Simulation summary

r2SCAN+rVV10 gives MgMnBi2S4Br2 [C2/m] (remark: not the ground state) a max. atomic spin moment ms of 4.451 Bohr magnetons. r2SCAN meta-GGA gives Zr substituting for Bi (site 2 of 2) in SrBi2O4 [C2/m] (1 in 8) (remark: doubtful: differences from other cells or methods may come from unequal k-meshes, smearings or other settings) a max. atomic spin moment ms of 0.127 Bohr magnetons. HSEsol gives Ta2CrS6 [#12] a max. atomic spin moment ms of 2.819 Bohr magnetons. MS-PBEl predicts that Gd3AlO6 [#36] has a max. atomic spin moment ms of 6.817 Bohr magnetons. mBEEF gives a NiV2O6(001) slab [#15] (thickness t = 5.3 Å) a max. atomic spin moment ms of 1.673 Bohr magnetons. r2SCAN meta-GGA gives juangodoyite Na2CuC2O6 a max. atomic spin moment ms of 0.667 Bohr magnetons. r2SCAN meta-GGA gives a neutral vacancy on the O sublattice in a sheet of VOF3 (supercell of 40 atoms) (remark: doubtful: two programs disagree under PBEsol) a max. atomic spin moment ms of 1.305 Bohr magnetons. PBEsol+SOC predicts that FeAsO4 [C2] has a max. atomic spin moment ms of 3.879 Bohr magnetons and a magnitude of the largest atomic orbital magnetic moment of 0.015 Bohr magnetons. As measured, FeAsO4 (P21/c) has an ordered moment of 4.01 μB (for Fe, 4.2 K, time-of-flight neutron powder diffraction). HSE03 predicts that MnO [P-62m] has a max. atomic spin moment ms of 4.476 Bohr magnetons. Experiment gives MnO (Fm-3m) an ordered moment of 4.79 μB (for Mn). AM05 predicts that Li3IrO4 [#2] has a max. atomic spin moment ms of 0.972 Bohr magnetons. DFT-LDA gives K2MnSe2 [#72] (remark: not the ground state) a max. atomic spin moment ms of 4.319 Bohr magnetons. B1WC predicts that a Ge-on-Te substitution in HgTe [#216] (1 out of 27) has a max. atomic spin moment ms of 0.163 Bohr magnetons. r2SCAN+D3(BJ) predicts that a neutral K vacancy (site 2 of 2) in K4RuN6O12 [R-3] (46-atom cell) (remark: doubtful: the run may have ended in a false, metastable or unconverged electronic or spin state) has a max. atomic spin moment ms of 0.419 Bohr magnetons. r2SCAN+D3(BJ)-ATM gives a Ca-on-In substitution in Ti3InN [#221] (1 out of 8) a max. atomic spin moment ms of 0.150 Bohr magnetons. vdW-DF2 gives tetragonal spinel GeCu2O4 (remark: doubtful: the run may have ended in a false, metastable or unconverged electronic or spin state) a max. atomic spin moment ms of 0.001 Bohr magnetons. Measurements on it find an ordered moment of 0.89 μB (for Cu, 2 K, neutron powder diffraction). HSE06 hybrid DFT gives a NaBa2RuO6(110) slab [#225] (thickness t = 5.8 Å) a max. atomic spin moment ms of 0.522 Bohr magnetons.